Computed values

B2 IrSc (Pm-3m, cubic); DFT-PBEsol; Hill shear modulus 50.04 GPa; VRH Young's modulus 137.7 GPa; elastic stiffness constant C11 210.7 GPa; elastic stiffness constant C12 170.9 GPa; elastic stiffness constant C44 91.12 GPa; VRH Poisson's ratio 0.375
BaSrCaS3 (C2/m); MACE-MPA-0+D3(BJ) (machine-learned potential); Hill shear modulus 31.48 GPa; VRH Young's modulus 78.09 GPa; highest phonon frequency at q = 0 for the cell used in the calculation 284.7 1/cm; energy relative to the composition-weighted average of Ba2CaS3 and Sr2CaS3 in their P-3m1 forms 17.53 meV atom⁻¹; VRH Poisson's ratio 0.240; polycrystalline P-wave velocity 5.013 km/s
SrPtAuZn intermetallic (R3m, rhombohedral); MACE-MPA-0 (machine-learned potential); Hill shear modulus 26.48 GPa; VRH Young's modulus 69.57 GPa; elastic stiffness constant C11 115.2 GPa; elastic stiffness constant C12 54.72 GPa; elastic stiffness constant C13 36.27 GPa; elastic stiffness constant C33 86.15 GPa
SrAu5 (F-43m); PET-OMAD-S (machine-learned potential); Hill shear modulus 31.79 GPa; VRH Young's modulus 87.04 GPa; elastic stiffness constant C11 141.8 GPa; elastic stiffness constant C12 95.05 GPa; elastic stiffness constant C44 39.05 GPa; VRH Poisson's ratio 0.369
Ta2Pt intermetallic (I4/mcm, tetragonal); PET-OMat-S (machine-learned potential); Hill shear modulus 96.01 GPa; VRH Young's modulus 252.7 GPa; elastic stiffness constant C11 355.3 GPa; elastic stiffness constant C12 199.0 GPa; elastic stiffness constant C13 110.8 GPa; elastic stiffness constant C33 510.5 GPa
yttrium iridium silicide Y2IrSi (Amm2, orthorhombic); PET-OMat-S (machine-learned potential); Hill shear modulus 29.94 GPa; VRH Young's modulus 81.14 GPa; VRH Poisson's ratio 0.355; polycrystalline P-wave velocity 4.214 km/s; aggregate shear-wave velocity VS 1.999 km/s; θD from the mean sound velocity 238.8 K
TiO2-B; DFT-PBEsol; Hill shear modulus 64.11 GPa; VRH Young's modulus 173.3 GPa; energy relative to anatase 1.37 meV atom⁻¹; VRH Poisson's ratio 0.351; polycrystalline P-wave velocity 8.658 km/s; vs experimental value: TiO2 (P42/mnm): Young's modulus = 273 GPa (density 4200 kg/m3, read from graph), longitudinal speed of sound = 9.26 km/s (Voigt-Reuss-Hill average of measured elastic constants); TiO2 (rutile, P42/mnm): shear modulus = 108.1 GPa, Poisson's ratio = 0.27
Zr4PdAg3 intermetallic (P4/mmm, tetragonal); MACE-MPA-0 (machine-learned potential); Hill shear modulus 27.93 GPa; VRH Young's modulus 77.02 GPa; elastic stiffness constant C11 122.1 GPa; elastic stiffness constant C12 89.77 GPa; elastic stiffness constant C13 98.97 GPa; elastic stiffness constant C33 141.2 GPa
ordered Cd0.375Hg0.625S0.75Se0.25 (P3m1, trigonal); MACE-MPA-0 (machine-learned potential); Hill shear modulus 13.92 GPa; VRH Young's modulus 37.92 GPa; elastic stiffness constant C11 65.16 GPa; elastic stiffness constant C12 39.63 GPa; elastic stiffness constant C13 31.24 GPa; elastic stiffness constant C33 78.20 GPa
gallium aluminum arsenide GaAl2As3 (Pmn21, orthorhombic); PET-OMat-S (machine-learned potential); Hill shear modulus 39.73 GPa; VRH Young's modulus 98.80 GPa; VRH Poisson's ratio 0.243; empirically estimated Vickers hardness 5.999 GPa; polycrystalline P-wave velocity 5.358 km/s; aggregate shear-wave velocity VS 3.120 km/s
iridium palladium oxide IrPdO4 (Cmmm, orthorhombic); SevenNet-0 (machine-learned potential); Hill shear modulus 45.47 GPa; VRH Young's modulus 127.0 GPa; VRH Poisson's ratio 0.397; polycrystalline P-wave velocity 5.443 km/s; aggregate shear-wave velocity VS 2.250 km/s; θD from the mean sound velocity 339.1 K
Ag4CaBi2 intermetallic (R-3m, rhombohedral); PET-OMat-S (machine-learned potential); Hill shear modulus 9.26 GPa; VRH Young's modulus 26.22 GPa; elastic stiffness constant C11 93.70 GPa; elastic stiffness constant C12 46.58 GPa; elastic stiffness constant C13 31.32 GPa; elastic stiffness constant C33 68.37 GPa
cesium sodium copper oxide CsNa2CuO2 (I4/mmm, tetragonal); PET-MAD-S 1.6+D3(BJ) (machine-learned potential); Hill shear modulus 8.51 GPa; VRH Young's modulus 23.91 GPa; elastic stiffness constant C11 66.34 GPa; elastic stiffness constant C12 30.64 GPa; elastic stiffness constant C13 32.18 GPa; elastic stiffness constant C33 56.60 GPa
Ta3PtB4 (Pmmm); PET-OMat-S (machine-learned potential); Hill shear modulus 121.5 GPa; VRH Young's modulus 316.4 GPa; VRH Poisson's ratio 0.302; polycrystalline P-wave velocity 5.421 km/s; aggregate shear-wave velocity VS 2.888 km/s; θD from the mean sound velocity 430.2 K
yttrium gallium aluminum nitride Y3GaAl2N6 (P3m1, trigonal); MACE-MPA-0 (machine-learned potential); Hill shear modulus 28.66 GPa; VRH Young's modulus 79.69 GPa; elastic stiffness constant C11 170.7 GPa; elastic stiffness constant C12 85.07 GPa; elastic stiffness constant C13 98.21 GPa; elastic stiffness constant C33 190.6 GPa
ruthenium palladium germanide RuPdGe2 (P4/mmm, tetragonal); MACE-MPA-0 (machine-learned potential); Hill shear modulus 16.13 GPa; VRH Young's modulus 46.74 GPa; elastic stiffness constant C11 229.8 GPa; elastic stiffness constant C12 120.5 GPa; elastic stiffness constant C13 143.1 GPa; elastic stiffness constant C33 149.9 GPa